Within HSE06 hybrid DFT, SnGe2 in P-3m1, No. 164 (-0.5% equibiaxial strain in (0001)) is found to have a calculated Eg of 0.00 eV. Within HSE06 hybrid DFT, CsTiO6I in P312, No. 149 (-1% equibiaxial strain in (0001)) is found to have a calculated Eg of 3.79 eV. Experimentally, LuVO4 (I41/amd) has a band gap of 3.79 eV (normal-incidence reflectance maximum). scheelite-type LuVO4 was studied in DFT-LDA, where its calculated Eg equals 2.59 eV. Ga3AlPBi2As in Pmm2, No. 25 was studied in HSE06 hybrid DFT, where its calculated Eg equals 0.00 eV. Within DFT-LDA, Al2Ga2SbAs3 in Pmm2, No. 25 is found to have a calculated Eg of 0.49 eV. CaNiF6 in R-3, No. 148 (+3% axial strain in the [1-100] direction) was studied in DD-r²SCANH, where its calculated Eg equals 6.71 eV. Within DFT (PBEsol), In3Al4As7 in R3m, No. 160 is found to have a calculated Eg of 0.62 eV. Within HSE12, D019 MoIr3 is found to have a calculated Eg of 0.00 eV. Within HSE03, HgZn2SeTe2 in P3m1, No. 156 is found to have a calculated Eg of 0.33 eV. TiSn3S6Se2 in C2/m, No. 12 (in the HfSn3S6Se2 lattice) was studied in GW (G0W0@r²SCAN), where its calculated Eg equals 1.09 eV. HgBe3S2Se2 in Pmm2 (+1.6% biaxial strain in the (001) plane) was studied in HISS, where its calculated Eg equals 2.87 eV. Measurements on MgSnO3 (phase not stated) find an optical gap of 3.38 eV (film, direct allowed, spray-deposited from 1:1 Mg:Sn solution, annealed at 500 C, Tauc plot). MgSnO3 in Cmcm, No. 63 was studied in HSE06 hybrid DFT, where its calculated Eg equals 3.64 eV. Measurements on SiC (F-43m) find a band gap of 2.2 eV (3C, bulk). Within WC, 3C-SiC is found to have a calculated Eg of 1.26 eV. Within HSE06 hybrid DFT, Cs2SrMg2S4 in C2/m, No. 12 is found to have a calculated Eg of 3.74 eV. Experiment gives unstrained HgO (montroydite, Pnma) a band gap of 1.9 eV. Within HSE06+D3, orthorhombic HgO (-1% equibiaxial strain in (001)) is found to have a calculated Eg of 2.60 eV. antifluorite K2O in Fm-3m was studied in PBE0-1/3, where its calculated Eg equals 4.55 eV. SiTe2 in Ibam, No. 72 (-1.5% equibiaxial strain in (001)) was studied in r²SCANh, where its calculated Eg equals 0.76 eV. Pb3ZnSTe3 in Amm2, No. 38 was studied in HSE06 hybrid DFT, where its calculated Eg equals 1.19 eV. Zr3Ga5 in Pmmm, No. 47 was studied in HSE06 hybrid DFT, where its calculated Eg equals 0.00 eV. MgZnGe2P4 in I-4 was studied in HSE06 hybrid DFT, where its calculated Eg equals 2.01 eV. Within DFT (PBEsol), KAlGeO4 in I-4, No. 82 is found to have a calculated Eg of 4.12 eV. Within HSE06 hybrid DFT, KBaAs in F-43m, No. 216 is found to have a calculated Eg of 1.56 eV. Within r2SCAN meta-GGA, Ba2IrZnO6 in Fm-3m, No. 225 (+1% equibiaxial strain in (001)) (remark: not the ground state) is found to have a calculated Eg of 0.38 eV. Within r²SCAN+SOC, BaCd2Pb3S6 in C2/m is found to have a calculated Eg of 1.21 eV.